{"formula": "Li-Ru-Ga compound Li2RuGa3", "sg": "#166", "xc": "SOGGA", "DOS within ~0.4 eV of EF [states/eV per atom]": 0.328}
{"formula": "Ba3Lu2O7 (barium lutetium oxide)", "sg": "#139", "case": "at p = 12 GPa", "xc": "SG4", "DOS within ~0.4 eV of EF [states/eV per atom]": 0.681}
{"formula": "ZrTi5O3", "sg": "P31m", "xc": "SCAN", "DOS within ~0.4 eV of EF [states/eV per atom]": 0.365}
{"formula": "Zn-Al compound Zn3Al", "sg": "#221", "xc": "HSE12s", "DOS within ~0.4 eV of EF [states/eV per atom]": 0.272}
{"formula": "HfMoZrCN2", "sg": "#63", "xc": "optB86b-vdW", "DOS within ~0.4 eV of EF [states/eV per atom]": 0.544}
{"formula": "Sr-Ca-Mg-Ga compound SrCaMg3Ga", "sg": "#160", "xc": "HSE", "DOS within ~0.4 eV of EF [states/eV per atom]": 0.537, "highest phonon frequency at q = 0 for the cell used in the calculation [cm⁻¹]": 280.9, "excess enthalpy over a mechanical mixture of R-3m Ca2Mg3Ga and R-3m Sr2Mg3Ga [meV atom⁻¹]": 3.129}
{"formula": "CuGe2P3", "sg": "#8", "xc": "AM05", "DOS within ~0.4 eV of EF [states/eV per atom]": 0.110}
{"formula": "V2W", "sg": "P-3m1", "xc": "HISS", "DOS within ~0.4 eV of EF [states/eV per atom]": 0.688}
{"formula": "La2W4Si3GeC2", "sg": "#107", "xc": "r²SCAN", "DOS within ~0.4 eV of EF [states/eV per atom]": 0.395, "highest phonon frequency at q = 0 for the cell used in the calculation [cm⁻¹]": 739.7, "excess enthalpy over a mechanical mixture of P4/mmm LaW2Si2C and P4/mmm LaW2Ge2C [meV atom⁻¹]": -2.623}
{"formula": "Mo-Ni compound MoNi4", "sg": "#87", "xc": "r²SCAN", "DOS within ~0.4 eV of EF [states/eV per atom]": 1.037}
{"formula": "Ta-V-W-Ru compound Ta5V3W2Ru2", "sg": "#107", "xc": "r²SCAN+SOC", "DOS within ~0.4 eV of EF [states/eV per atom]": 0.624, "excess enthalpy over a mechanical mixture of P4/mmm Ta4WRu and P4/mmm V4WRu [meV atom⁻¹]": 46.35}
{"formula": "CdSbAs", "sg": "#160", "xc": "r²SCAN", "DOS within ~0.4 eV of EF [states/eV per atom]": 0.379, "highest phonon frequency at q = 0 for the cell used in the calculation [cm⁻¹]": 167.2}
{"formula": "Sr2Ru4Si3Ge", "sg": "#38", "xc": "vdW-DF2", "DOS within ~0.4 eV of EF [states/eV per atom]": 0.457, "excess enthalpy over a mechanical mixture of I4/mmm SrRu2Ge2 and I4/mmm SrRu2Si2 [meV atom⁻¹]": -2.974}
{"formula": "AlB2-type MgB2", "sg": "P6/mmm", "measured": "plasma energy = 6.3 eV (roughly, along c, from the spectral weight below 1.7 eV, at room temperature, by ellipsometry and reflectivity, on a single crystal), plasma energy = 6.3 eV (in the basal plane, 295 K, ellipsometry and reflectivity)", "xc": "GGA-PBEsol", "DOS within ~0.4 eV of EF [states/eV per atom]": 0.227, "Drude ħω_p (rms average over x, y and z) [eV]": 7.126, "ωp (basal plane) [eV]": 7.272, "Drude plasma energy ħω_p along the c axis [eV]": 6.824, "orientationally averaged ρλ figure of merit [10⁻¹⁶ Ω m²]": 8.939, "(ρλ)_ab [10⁻¹⁶ Ω m²]": 8.293}
{"formula": "Zr3Al3Si2C4", "sg": "#164", "xc": "HSE", "DOS within ~0.4 eV of EF [states/eV per atom]": 0.183, "C11 [GPa]": 310.4, "C12 [GPa]": 105.1, "C13 [GPa]": 76.68, "C33 [GPa]": 282.2, "C44 [GPa]": -7.38}
{"formula": "Ti-Rh compound TiRh", "sg": "#65", "xc": "HSE", "DOS within ~0.4 eV of EF [states/eV per atom]": 0.534}
{"formula": "TiIrSi (titanium iridium silicide)", "sg": "#62", "xc": "DFT-LDA", "DOS within ~0.4 eV of EF [states/eV per atom]": 0.636}
{"formula": "Sn5Se6 (tin selenide)", "sg": "#12", "xc": "HSE", "DOS within ~0.4 eV of EF [states/eV per atom]": 0.338}
{"formula": "Fe2SnPb", "sg": "Imm2", "xc": "BEEF-vdW", "DOS within ~0.4 eV of EF [states/eV per atom]": 0.732, "degree of spin polarisation around EF [%]": -25.54, "largest atomic spin magnetic moment [μB]": 2.383}
{"formula": "C2V3Mo", "sg": "#164", "xc": "OFR2", "DOS within ~0.4 eV of EF [states/eV per atom]": 0.540, "excess enthalpy over a mechanical mixture of P-3m1 CV2 and P-3m1 CMo2 [meV atom⁻¹]": -16.00}
{"formula": "Mn6MoW2", "sg": "Fmmm", "xc": "r²SCAN", "remark": "doubtful", "DOS within ~0.4 eV of EF [states/eV per atom]": 0.813, "degree of spin polarisation around EF [%]": -38.18, "highest phonon frequency at q = 0 for the cell used in the calculation [cm⁻¹]": 284.1, "largest atomic spin magnetic moment [μB]": 3.175}
{"formula": "NiSe2 (nickel selenide)", "sg": "#164", "xc": "HSE06+D3(BJ)", "DOS within ~0.4 eV of EF [states/eV per atom]": 0.331}
{"formula": "Fe-Sn compound FeSn", "sg": "#65", "measured": "FeSn (hexagonal, P6/mmm): ordered moment = 1.5 μB (for Fe, neutron diffraction)", "xc": "GGA-PBEsol", "DOS within ~0.4 eV of EF [states/eV per atom]": 0.922, "degree of spin polarisation around EF [%]": -36.63, "largest atomic spin magnetic moment [μB]": 1.806}
{"formula": "V-Cr-Mo compound V6Cr3Mo", "sg": "#38", "xc": "r²SCAN", "DOS within ~0.4 eV of EF [states/eV per atom]": 1.142, "highest phonon frequency at q = 0 for the cell used in the calculation [cm⁻¹]": 311.1, "excess enthalpy over a mechanical mixture of I4/mmm V3Cr2 and I4/mmm V3Mo2 [meV atom⁻¹]": 16.56}
{"formula": "Pd3O8", "sg": "R-3", "xc": "HSE", "DOS within ~0.4 eV of EF [states/eV per atom]": 0.265}
{"formula": "Ti-Mo-Cu-Ni compound Ti3MoCuNi", "sg": "#139", "case": "under biaxial strain of -1% in the (110) plane", "xc": "GGA-PBEsol", "DOS within ~0.4 eV of EF [states/eV per atom]": 1.077, "energy relative to the unstrained structure [meV atom⁻¹]": 1.622, "mean biaxial stress (tension positive) [GPa]": -1.861}
{"formula": "La-Lu-Cu-Ag compound La2Lu4CuAg", "sg": "#107", "xc": "optPBE-vdW", "DOS within ~0.4 eV of EF [states/eV per atom]": 1.341, "excess enthalpy over a mechanical mixture of P4mm LaLu2Cu and P4mm LaLu2Ag [meV atom⁻¹]": 9.633}
{"formula": "HfZr5Al3N3", "sg": "Cm", "case": "on the lattice of HfZr5Ga3N3", "xc": "GGA-PBEsol", "DOS within ~0.4 eV of EF [states/eV per atom]": 0.383}
{"formula": "Zr-Ti-Mn-Pd compound ZrTiMnPd", "sg": "#99", "xc": "r²SCAN", "DOS within ~0.4 eV of EF [states/eV per atom]": 0.711, "highest phonon frequency at q = 0 for the cell used in the calculation [cm⁻¹]": 302.2}
{"formula": "Zr", "sg": "Fm-3m", "xc": "PBEsol+SOC", "DOS within ~0.4 eV of EF [states/eV per atom]": 1.419}
{"formula": "Hf-Nb-Ru-Zn compound HfNbRuZn", "sg": "#139", "xc": "r²SCAN+SOC", "DOS within ~0.4 eV of EF [states/eV per atom]": 0.745, "excess enthalpy over a mechanical mixture of P4/mmm Hf2RuZn and P4/mmm Nb2RuZn [meV atom⁻¹]": 50.99}
{"formula": "magnetite (Fe3O4)", "case": "ε_[001] = -3%, uniaxial", "measured": "unstrained Fe3O4 (Fd-3m): ordered moment = 3.82 μB (for Fe, A site, polarized neutron diffraction)", "xc": "GGA-PBEsol", "DOS within ~0.4 eV of EF [states/eV per atom]": 0.859, "degree of spin polarisation around EF [%]": -92.25, "largest atomic spin magnetic moment [μB]": 3.161}